1. Ba₃Ti₂S₇ (I4/mmm): HSE06 calculated minimum vertical band gap 0.808 eV
2. AlBP₂ (Pmn2₁), +0.8% uniaxial strain along [001]: TASK calculated minimum vertical band gap 1.238 eV
3. Sn₂TiS₂Se₄ (P3̄m1): HSE06+D3(BJ) calculated minimum vertical band gap 0.822 eV
4. HfWO5 (Amm2): HSE06 calculated minimum vertical band gap 1.373 eV
5. AlB₂P₂As (I4̄m2), -1.5% biaxial strain in the (100) plane: revM11 calculated minimum vertical band gap 6.002 eV
6. GeSiC₂ (R3m), -0.5% uniaxial strain along [0001]: SCAN calculated minimum vertical band gap 2.455 eV
7. Pb3Hg2SSe4 (R3m): BEEF-vdW (remark: doubtful: the gap is so narrow that the bands may be crossed or inverted) calculated minimum vertical band gap 0.268 eV
8. Li₂CdSnS₄ (I4̄2m), -1.5% biaxial strain in the (001) plane: HSE06 calculated minimum vertical band gap 3.029 eV; vs experiment: unstrained Li2CdSnS4 (Pmn21): optical gap = 3.26 eV (diffuse-reflectance spectroscopy)
9. PtSiS (Pca21): HSE06 calculated minimum vertical band gap 2.298 eV, m_h* (harmonic average over directions) 0.378 m₀
10. RbLiBr2 (Immm): HSE06 calculated minimum vertical band gap 5.438 eV
11. PbAs₂Te₄ (R3̄m), on the lattice of GeAs2Te4: HSEsol calculated minimum vertical band gap 0.759 eV
12. LaPtSbO6 (P312), -0.8% biaxial strain in the (0001) plane: HSE12 calculated minimum vertical band gap 4.871 eV
13. Rb₃TeO₃F₃ (R3), on the lattice of Cs3TeO3F3: LDA calculated minimum vertical band gap 2.323 eV
14. Sn₃S₂I₂ (C2/m): rev-vdW-DF2 calculated minimum vertical band gap 0.702 eV
15. KCuH₂ (C2/m), +3% uniaxial strain along [001]: RS-DDH calculated minimum vertical band gap 3.236 eV
16. Ca₃AsFBr₂ (P4/mmm): HSE06 calculated minimum vertical band gap 2.608 eV
17. Rb2CaMgSb2 (P-4m2): AK13 calculated minimum vertical band gap 2.809 eV
18. BaMgSbF (P4/nmm): DSH calculated minimum vertical band gap 2.095 eV
19. bromellite (BeO), +2% biaxial strain in the (10-10) plane, other dimensions held: DD-RSH-CAM calculated minimum vertical band gap 11.42 eV; vs experiment: unstrained BeO (P63mc): band gap = 10.6 eV
20. Zn2Hg4Se3S3 (P1), on the lattice of Cd2Hg4Se3S3: HISS+SOC calculated minimum vertical band gap 1.037 eV
21. PbCdSSe (P3m1), on the lattice of PbHgSSe: r2SCANh calculated minimum vertical band gap 2.265 eV
22. SbSeCl (C2/m): mBJ calculated minimum vertical band gap 1.958 eV
23. LiScS₂ (P3̄m1): HSE06 calculated minimum vertical band gap 3.491 eV
24. Ba₂ZrSnO₆ (P4/mmm): DD-r2SCANH calculated minimum vertical band gap 5.224 eV; vs experiment: BaZr0.5Sn0.5O3 (alloy, Pm-3m): band gap = 4.2 eV (UV-vis diffuse reflectance at room temperature)
25. Li₃AlGa₂O₆ (C2/m): CAM-B3LYP calculated minimum vertical band gap 10.14 eV
26. Al₄AsP₃ (Pmm2): PBEsol calculated minimum vertical band gap 1.326 eV
27. CdZn₂S₃ (I4̄m2), +3% biaxial strain in the (001) plane, other dimensions held: evGW0@r2SCAN calculated minimum vertical band gap 2.849 eV
28. In₅AlP₆ (P3m1), on the lattice of In5AlAs6: mTASK calculated minimum vertical band gap 1.556 eV
29. BaCu₂HfS₄ (I222): HSE06 calculated minimum vertical band gap 2.537 eV
30. Cd₃HgSe₄ (R3m): HSE06 calculated minimum vertical band gap 0.883 eV
31. Ba2HFCl2 (P-4m2), on the lattice of Sr2HFCl2: optPBE-vdW calculated minimum vertical band gap 3.762 eV
32. Sr₃CaBr₈ (I4/mmm), +1.5% uniaxial strain along [001]: B1WC calculated minimum vertical band gap 5.143 eV